InAl3O6 in R3, neutral Al-on-In antisite, 40-atom cell, from the pure elements by PBE → defect formation enthalpy ΔH_f -3.39 eV
ZrMo2O8 in P-3m1 by HSE06@PBE → calculated direct gap E_g,dir 5.055 eV
(100) ZrGa2-type TiAl2 surface, d_slab = 3.9 Å by PBEsol → calculated VBM–CBM gap 0.00 eV
BaNCSCl in P21/m, (010) surface, 6.9 Å film by PBE0@PBE → calculated direct gap E_g,dir 5.864 eV
(010) Pb3Cd2Se5 surface in C2/m, d_slab = 9.0 Å by r2SCAN → conduction band minimum below the vacuum level 3.58 eV
(110) cubic BAs surface in F-43m, d_slab = 11.8 Å by LAK → conduction band minimum below the vacuum level 4.76 eV
HfZrO4 in P21/m, (010) surface, 7.1 Å film by PBE → conduction band minimum below the vacuum level 2.41 eV
alpha-Na2MoO4, tantalum-on-molybdenum substitution, site fraction 1/8 by r2SCAN → substitutional energy 0.59 eV
ZrTaS2Se2 in Pm, two-dimensional crystal, 3-layer by r²SCAN+D3(BJ) (remark: doubtful) → mean density of states in a window of roughly ±0.2 eV centred on E_F 0.396 states/eV per atom
MgZnO2 in P3m1, nickel-on-zinc substitution, site fraction 1/9 by RPBE (remark: doubtful: it includes the strain energy of another functional's geometry) → substitutional energy 2.44 eV
HfZrC2 in R-3m, neutral vacant zirconium site, periodic cell with 28 atoms by r2SCAN → mean density of states in a window of roughly ±0.4 eV centred on E_F 0.290 states/eV per atom
CoNiBr4 in C2/m, sheet, 1 layer by rev-vdW-DF2 → maximum local spin moment 2.375 Bohr magnetons
MgS in P6_3mc by PBEsol → a 4.008 Å, c-axis lattice parameter 12.96 Å
CsSrBr3 in Pnma by SevenNet-l3i5 (machine-learned potential) → formation energy -2.12 eV atom⁻¹
α-PbO2-type GeO2 in Pbcn by HSE06@PBE → calculated VBM–CBM gap 3.75 eV [observed: GeO2 (rutile, P42/mnm): band gap 4.6 eV (single crystal, spectroscopic ellipsometry)]
(110) PtCuO2 surface in Pmna, d_slab = 8.2 Å by r2SCAN → WF 5.09 eV
NbSi3C4 in P3m1, neutral vacant carbon site (site 2 of 4), periodic cell with 32 atoms by r2SCAN → average outward relaxation of the first-neighbor shell around the defect 0.197 Å, maximum host-atom displacement 0.604 Å
Rb2Pb2Cl3IBr2 in Pmm2 by PBE → m_e* 0.23 m₀
(100) Al2BN3 surface in Cmc2_1, d_slab = 13.4 Å by LDA → ionization potential 5.25 eV
SrAgAs in P63/mmc, (11-20) surface, 4.4 Å film by r2SCAN → calculated VBM–CBM gap 0.82 eV
HfZrZn in I4mm by PBEsol → bulk modulus B 113 GPa
Mg3SiO5 in P4/nmm by PBE → volume per atom 10.7 Å^3/atom
CrTaO4 in I4_1md by r²SCAN+rVV10 → maximum local spin moment 2.408 Bohr magnetons
(001) RuPtGeSi surface in P2_1, d_slab = 14.7 Å by PBE → WF 4.38 eV
chalcopyrite CuGaS2 in I-42d, (110) surface, 7.5 Å film by r2SCAN → calculated VBM–CBM gap 1.78 eV [observed: bulk CuGaS2 (chalcopyrite, I-42d): band gap 2.43 eV]
(001) TaNb2CN2 surface in Immm, d_slab = 9.4 Å by PBEsol → calculated VBM–CBM gap 0.00 eV
1T-SnSSe, two-dimensional crystal, 3-layer by LDA (remark: doubtful) → conduction band minimum below the vacuum level 5.32 eV
(100) ZrO2 surface in P4_2/nmc, d_slab = 5.4 Å by PBE → conduction band minimum below the vacuum level 2.30 eV [observed: ZrO2 (phase not stated): electron affinity 2.5 eV]
Ga2AlP3 in P3m1, neutral gallium self-interstitial, 36-site supercell, all Δμ = 0 relative to the elemental phases by PBEsol → defect formation enthalpy ΔH_f 2.56 eV
LiInSe2 in Pna21, (010) surface, 4.3 Å film by PBE → conduction band minimum below the vacuum level 3.94 eV
(110) ZrTiCu2 surface in P4/mmm, d_slab = 6.7 Å by PBE → total magnetic moment per atom 0.23 Bohr magnetons per atom
KPbP in Imma by PBE → volume per atom 28.6 Å^3/atom